PET-OMAD-S (machine-learned potential) run on In₂PSb (space group C2/m) finished: atomic volume = 23.8 Å3/atom
optB88-vdW run on PbSe (space group I4/mmm), at 2 GPa finished: atomic volume = 29.7 Å3/atom; vs experimental value: PbSe (Fm-3m) at ambient pressure: volume 28.67 Å³/atom (298 K, diffraction)
DFT-PBEsol run on In2C3N6 (space group C2/m), -1.5% uniaxial strain along [100] finished: atomic volume = 11.5 Å3/atom
DFT (LDA) run on In₃GaO₆ (space group R3) finished: atomic volume = 11.7 Å3/atom
DFT-r2SCAN run on HgZn₄Se₂Te₃ (space group R3m), -1.2% axial strain in the [112̄0] direction finished: atomic volume = 27.4 Å3/atom
DFT-PBEsol run on Ti₄Cu₃Hg (space group I4/mmm) finished: atomic volume = 14.7 Å3/atom
DFT-r2SCAN run on Nb₂TiMo₂ (space group I4/mmm) finished: atomic volume = 16.7 Å3/atom
DFT-r2SCAN run on Tl₂TeSeO₆F₂ (space group Pm) finished: atomic volume = 16.7 Å3/atom